DFT results

Q: What does MS2 give for rock-salt YbSe?
A: The formation energy is -2.0 eV per atom.
As measured, YbSe (Fm-3m) has a formation enthalpy of -443.9 kJ/mol (298 K, mean of second and third law, EuSe thermal functions used, Knudsen weight loss).

Task: estimate the optB86b-vdW result for β-BeI2.
Answer: formation energy -0.6 eV per atom
In the lab, BeI2 (phase not stated) shows a formation enthalpy of -189 kJ/mol (298 K).

Q: What does BEEF-vdW give for β-AlK3F6 (I4/m, No. 87)?
A: The V/N is 16 A^3/atom.

Task: estimate the BLYP result for monoclinic Mo3K2O10 (C2/c, No. 15).
Answer: unit-cell edge length a 14.444 Å, unit cell dimension b 9.006 Å, length of lattice vector c 8.757 Å and angle between the a and c axes 97.81 °

Task: estimate the HSE06+D3 result for rhombohedral SrNa2GeS4 (R3c, No. 161).
Answer: V/N 22 A^3/atom
When it is measured, the volume is 23.15 Å³/atom (296 K, diffraction).

Task: estimate the HSE06+D3 result for orthorhombic VCu2RbS4 (Ama2, No. 40).
Answer: unit-cell edge length a 7.202 Å, unit cell dimension b 17.754 Å and length of lattice vector c 5.345 Å
As measured, VCu2RbS4 (Ama2) has a = 7.382, b = 18.187, c = 5.413 Å (293 K, diffraction, on the paper's own axes).

Q: What does RPA give for fluorite CdF2 (r²SCAN-relaxed geometry)?
A: The cohesive energy is 3.19 eV per atom.
Measurements on it find a cohesive energy of 229.8 kcal/mol, or 3.322 eV per atom.

Task: estimate the r2SCAN0 result for monoclinic LaCsP4O12 (P21, No. 4) (r²SCAN-relaxed geometry).
Answer: calculated band gap 8.3 eV

Q: What does DFT (r2SCAN) give for calcite-type NiCO3?
A: The formation energy is -1.4 eV per atom.
As measured, it has a formation enthalpy of -694.5 kJ/mol (298.15 K).

Task: estimate the r2SCAN+D3 result for cubic MgS (F-43m, No. 216).
Answer: unit-cell edge length a 5.634 Å
Experiment gives MgS (F-43m) a = 5.62 Å (zincblende).

Q: What does revTPSS give for trigonal Te (P3121, No. 152)?
A: The unit-cell edge length a is 4.414 Å and the length of lattice vector c is 6.021 Å.
Measurements on it find a = 4.45, c = 5.9 Å (hexagonal).

Task: estimate the RPBE result for brucite MgO2H2 (P-3m1, No. 164) (remark: it relaxed far from the starting structure).
Answer: calculated smallest direct gap 3.43 eV